Calculated properties

| crystal | space group | system | method | remark | result | experiment |
|---|---|---|---|---|---|---|
| Hf$_{4}$SnS$_{7}$Se$_{3}$ | P3m1 | +0.8% uniaxial strain along [11-20] | rev-vdW-DF2 | - | calculated minimum direct energy gap 1.147 eV | - |
| wurtzite GaAs | P63mc | +3% biaxial strain in the (11-20) plane | PBEsol | - | strain energy per atom 17.83 meV/atom; average in-plane stress (σ$_{xx}$ + σ$_{yy}$)/2 (tensile > 0) 4.121 GPa | - |
| In$_{7}$GaSe$_{4}$S$_{4}$ | P3m1 | at 1 GPa | rev-vdW-DF2 | - | direction-averaged hole mass m$_{h}$ (harmonic mean) 0.167 m0 | - |
| SiBr4 | I-43m | at 2 GPa | HSE06+D3 | - | volume 33.1 A^3/atom | SiBr4 (P21/c) at ambient pressure: volume = 33.91 Å³/atom (147 K, diffraction) |
| Co$_{3}$Pt$_{5}$ | Cmmm | spins alternating (100) planes | PBEsol | - | volume 13.5 A^3/atom | - |
| C21H12OTe2 | P2/c | - | HSE06+D3(BJ) | doubtful: the cells may differ in a second way, such as a distortion that only some of them made, so their differences needn't come from the stated change | calculated band gap E$_{g}$ 1.35 eV | - |
| MoPt$_{3}$Si$_{5}$ | P3m1 | - | HSE06 | - | enthalpy of formation -0.37 eV/atom | - |
| Ga$_{2}$AlAs$_{2}$Sb | P3m1 | - | HSE06 | - | calculated minimum direct energy gap 0.308 eV; direction-averaged hole mass m$_{h}$ (harmonic mean) 0.185 m0 | - |
| Ga$_{2}$SnSi$_{3}$O$_{11}$ | P1 | - | r²SCAN+D3(BJ) | doubtful | direction-averaged hole mass m$_{h}$ (harmonic mean) 6.237 m0 | - |
| Co$_{3}$PdNi$_{2}$ | P3m1 | - | r2SCAN | - | magnetic moment 1.21 μ_B/atom | - |
| cubic sodium metatantalate | - | - | HISS | doubtful | direction-averaged hole mass m$_{h}$ (harmonic mean) 1.425 m0 | - |
| Mn$_{2}$Fe$_{3}$Sn$_{3}$ | Pmmm | - | PBEsol | - | density of states N(E) averaged over approximately E$_{F}$ ± 0.2 eV 0.885 states/eV per atom; degree of spin polarisation around E$_{F}$ -19.64 %; largest local magnetic moment (spin contribution) 2.712 μ_B | - |